| formula | symmetry | case | lab value | theory | remark | calculated band gap [eV] |
|---|---|---|---|---|---|---|
| Bi2Fe4O9 (bismuth iron oxide) | Pbam | - | band gap 2.1 eV (approximate value) | r²SCANh | - | 3.02 |
| rutile MnF2 | P42/mnm | on the r2SCAN+U structure | band gap 9.0 eV (rutile) | hybrid DFT (HSE06) | - | 4.78 |
| stannite Cu2ZnSnSe4 | - | - | Cu2ZnSnSe4 (kesterite): band gap 1.0 eV (direct) | RPBE | - | 0.00 |
| Ag3CuS2 | I41/amd | - | band gap 1.05 eV (tetragonal, 298 K, direct, approximate value) | PBE+D3 | - | 0.00 |
| sulvanite (Cu3VS4) | - | geometry: r2SCAN | optical gap 1.3 eV (at an unstated temperature, by infrared absorption) | DD-r²SCANH with spin-orbit coupling | - | 2.14 |
| orthopyroxene MnGeO3 | - | - | - | B3LYP | - | 2.98 |
| CaIrO3 | Cmcm | - | band gap 0.34 eV (post-perovskite, resistivity) | revTPSS | - | 0.00 |
| NaGe3P3 | Pmc21 | geometry: r2SCAN | optical gap 2.06 eV (at an unstated temperature, by diffuse reflectance) | G₀W₀@r²SCAN, plus r²SCAN's shift by spin-orbit coupling | - | 2.02 |
| 1T-ZrSe2 | - | cell and ions relaxed in r2SCAN+rVV10 | band gap 1.2 eV (1T) | DD-r²SCANH with spin-orbit coupling | - | 0.91 |
| PrLuSe3 | Cmcm | - | optical gap 1.56 eV (at an unstated temperature, by diffuse reflectance) | HSEsol | 4f levels left out | 0.98 |
| ZrCl4 (zirconium chloride) | P2/c | - | - | rVV10 | - | 3.38 |
| Pb4Ga4GeS12 | P-421c | geometry: r2SCAN | band gap 2.28 eV (optical absorption edge) | CAM-B3LYP | - | 5.78 |
| antifluorite Na2Se | Fm-3m | cell and ions relaxed in r2SCAN+rVV10 | - | HSE06 with spin-orbit coupling | - | 2.92 |
| K2AgVS4 (potassium silver vanadium sulfide) | Fddd | - | - | hybrid DFT (HSE06) | - | 2.37 |
| PbBrF | P4/nmm | - | - | HSEsol | - | 3.37 |
| CsSc(SeO3)2 | Pnma | geometry: r2SCAN | optical gap 5.2 eV (298 K, UV-vis diffuse reflectance) | r²SCANh | - | 5.61 |
| diopside (CaMgSi2O6) | - | - | - | RPBE | - | 4.91 |
| Na2Zn3(SeO3)4 | C2/c | - | - | r²SCAN+D4 | - | 4.05 |
| LiZnN | F-43m | on the r2SCAN structure | band gap 1.91 eV (at an unstated temperature) | r²SCAN0 | - | 2.83 |
| rutile ZnF2 | P42/mnm | - | band gap 7.0 eV | hybrid DFT (HSE06) | - | 6.05 |
| beta-CdP2 | P43212 | - | band gap 2.02 eV (single crystal, 293 K) | HSE06+D3 | - | 2.13 |
| rock-salt CaSe | Fm-3m | - | band gap 3.85 eV | r²SCAN-L | - | 2.39 |
| iridarsenite (IrAs2) | P21/c | - | optical gap 1.0 eV (300 K, direct, approximate) | DFT (PBE) | - | 0.82 |
| perovskite PrScO3 | - | geometry: r2SCAN | band gap 4.74 eV | G₀W₀@HSE06 | 4f levels left out | 7.29 |
| CaTaO2N | Pmc21 | on the r2SCAN structure | CaTaO2N (perovskite, Pnma): optical gap 2.4 eV (powder, 298 K, diffuse reflectance onset) | r²SCAN's gap plus its shift to 300 K, by r²SCAN's harmonic phonons, and in part a learned potential's expansion of a structure that it relaxed and DFT didn't | - | 1.65 |
| chalcopyrite LiInTe2 | - | cell and ions relaxed in r2SCAN+rVV10 | band gap 1.5 eV (tetragonal, direct) | G₀W₀@r²SCAN | - | 2.74 |
| sulvanite Cu3NbSe4 | P-43m | on the r2SCAN structure | band gap 2.14 eV (powder, optical absorption) | r²SCANh | - | 2.13 |
| CsGdCdSe3 (cesium gadolinium cadmium selenide) | Cmcm | - | band gap 2.54 eV (single crystal, (001) face) | hybrid DFT (HSE06) | - | 3.07 |
| defect chalcopyrite HgIn2Te4 | I-4 | cell and ions relaxed in r2SCAN+rVV10 | band gap 0.86 eV (defect chalcopyrite (uncertain), 298 K) | hybrid DFT (HSE06) | - | 1.30 |
| Cs2MgGe3Se8 | P212121 | cell and ions relaxed in r2SCAN+rVV10 | band gap 2.04 eV (orthorhombic) | PBEsol-1/2 | - | 2.20 |
| Mn2O3 (manganese oxide) | Pbca | - | Mn2O3 (ζ, perovskite, P-1): band gap 0.45 eV (direct) | r²SCAN+D4 | - | 0.51 |
| CsCeCdSe3 (cesium cerium cadmium selenide) | Cmcm | cell and ions relaxed in r2SCAN+rVV10 | band gap 2.4 eV (orthorhombic) | HISS | - | 3.49 |